First-principles data

Q: What does LDA give for SbVCl4I4 in Pmmm?
A: The cell volume per atom is 28.2 Å³ per atom.

Task: estimate the PBE result for trigonal Re$_{2}$Cr in P$\bar{3}$m1.
Answer: cell volume per atom 14.1 Å³ per atom

Q: What does PBEsol give for tetragonal In$_{2}$AlAsSb$_{2}$ in I$\bar{4}$m2?
A: The cell volume per atom is 30.6 Å³ per atom.

Task: estimate the rigid-ion Morse (force field) result for thortveitite-type Sc$_{2}$Si$_{2}$O$_{7}$ (biaxially strained by -2% in the (001) plane).
Answer: cell volume per atom 11.4 Å³ per atom
Measurements on unstrained Sc2Si2O7 (C2/m) find a volume of 11.47 Å³/atom (diffraction).

Task: estimate the AM05 result for CsCl-type MgPd in Pm-3m (+1% uniaxial strain along [001]).
Answer: cell volume per atom 15.7 Å³ per atom
In the lab, unstrained MgPd (Pm-3m) shows a volume of 15.78 Å³/atom (diffraction).

Task: estimate the PET-MAD-S 1.6 (machine-learned potential) result for M'-YTaO4 in P2/c (+1% biaxial strain in the (100) plane).
Answer: cell volume per atom 12.4 Å³ per atom
In experiments on unstrained YTaO4 (P2/c), the volume is 12.22 Å³/atom (diffraction).

Q: What does SevenNet-l3i5 (machine-learned potential) give for SrAuBi in P63/mmc?
A: The cell volume per atom is 31.1 Å³ per atom.
In the lab, it shows a volume of 28.80 Å³/atom (diffraction).

Q: What does PBE give for NaTl-type LiAl ([001] axis strained uniaxially by +3%)?
A: The cell volume per atom is 16.2 Å³ per atom.

Task: estimate the PET-MAD-S 1.6 (machine-learned potential) result for TiPtSi2 in Pmn21.
Answer: cell volume per atom 15.5 Å³ per atom

Task: estimate the PBE result for orthorhombic K$_{4}$P$_{3}$ in Cmcm.
Answer: cell volume per atom 31.0 Å³ per atom
Experimentally, it has a volume of 29.86 Å³/atom (diffraction).

Q: What does r2SCAN give for fluorite-type CoSi$_{2}$ in Fm$\bar{3}$m (biaxially strained by -3% in the (001) plane)?
A: The cell volume per atom is 12.2 Å³ per atom.
When unstrained CoSi2 (Fm-3m) is measured, the volume is 12.87 Å³/atom (diffraction).

Task: estimate the PET-OMat-S (machine-learned potential) result for C40 TaSi2 in P6422.
Answer: cell volume per atom 14.7 Å³ per atom
In experiments on it, the volume is 14.47 Å³/atom (diffraction).

Q: What does PBEsol give for 4H-ZnS in P6$_{3}$mc (biaxially strained by -0.75% in the (0001) plane)?
A: The cell volume per atom is 19.0 Å³ per atom.
In the lab, unstrained ZnS (4-layer polytype, P63mc) shows a volume of 19.81 Å³/atom (diffraction).

Q: What does PBEsol give for orthorhombic MoNbO$_{4}$ in Cmmm?
A: The cell volume per atom is 11.2 Å³ per atom.

Task: estimate the SevenNet-l3i5 (machine-learned potential) result for ThCr2Si2-type LaCo$_{2}$P$_{2}$ (biaxially strained by +3% in the (110) plane).
Answer: cell volume per atom 16.5 Å³ per atom

Task: estimate the PBEsol result for orthorhombic In$_{2}$Ga$_{3}$Sb$_{5}$ in Imm2 ([100] axis strained uniaxially by -3.6%).
Answer: cell volume per atom 30.3 Å³ per atom

Q: What does CHGNet 0.3.0 (machine-learned potential) give for rhombohedral GaAlP$_{2}$ in R3m (biaxially strained by -1.2% in the (0001) plane)?
A: The cell volume per atom is 20.7 Å³ per atom.

Q: What does r2SCAN give for alpha-PbO2-type SnO2 in Pbcn (-2.25% uniaxial strain along [100])?
A: The cell volume per atom is 11.8 Å³ per atom.
As measured, unstrained SnO2 (P42/mnm) has a volume of 11.92 Å³/atom (diffraction).

Q: What does PBEsol give for cubic CsPbF$_{3}$?
A: The cell volume per atom is 22.2 Å³ per atom.
In experiments on it, the volume is 22.12 Å³/atom (diffraction).

Task: estimate the r2SCAN+rVV10 result for Ir.
Answer: cell volume per atom 14.2 Å³ per atom
In experiments on it, the volume is 14.15 Å³/atom (diffraction).

Task: estimate the PBE result for LiScFe2O4 in P4/mmm.
Answer: cell volume per atom 10.2 Å³ per atom

Task: estimate the PBEsol result for NbAs in I41md.
Answer: cell volume per atom 17.1 Å³ per atom
When it is measured, the volume is 17.39 Å³/atom (diffraction).

Task: estimate the r2SCAN result for Ge3C2S2 in P3 (+3% biaxial strain in the (0001) plane).
Answer: cell volume per atom 20.6 Å³ per atom

Task: estimate the PBE+U result for Eu2SmAl in Imma.
Answer: cell volume per atom 33.2 Å³ per atom

Q: What does PBE+D3(BJ) give for trigonal NbMoS$_{4}$ in P$\bar{3}$m1?
A: The cell volume per atom is 17.9 Å³ per atom.

Task: estimate the PBEsol result for wolframite-type ScTaO$_{4}$ in P2/c.
Answer: cell volume per atom 11.5 Å³ per atom

Task: estimate the PET-MAD-S 1.6 (machine-learned potential) result for tetragonal In$_{3}$GaSe$_{4}$ in I422 (P = 0.5 GPa).
Answer: cell volume per atom 26.6 Å³ per atom

Task: estimate the PET-OMat-S (machine-learned potential) result for monoclinic Pb$_{7}$Se$_{6}$Te in C2/m.
Answer: cell volume per atom 30.8 Å³ per atom

Q: What does PET-OMat-S (machine-learned potential) give for antifluorite Li$_{2}$Te?
A: The cell volume per atom is 23.0 Å³ per atom.
Experimentally, it has a volume of 22.93 Å³/atom (diffraction).

Q: What does PBE give for Ni4SiGe3 in Pm (-1% biaxial strain in the (001) plane)?
A: The cell volume per atom is 13.2 Å³ per atom.

Task: estimate the r2SCAN result for tetragonal Ba$_{2}$SbTaO$_{6}$ in P4/mmm.
Answer: cell volume per atom 15.1 Å³ per atom

Task: estimate the PET-OMAD-S (machine-learned potential) result for TiWAl6 in P4/mmm.
Answer: cell volume per atom 15.1 Å³ per atom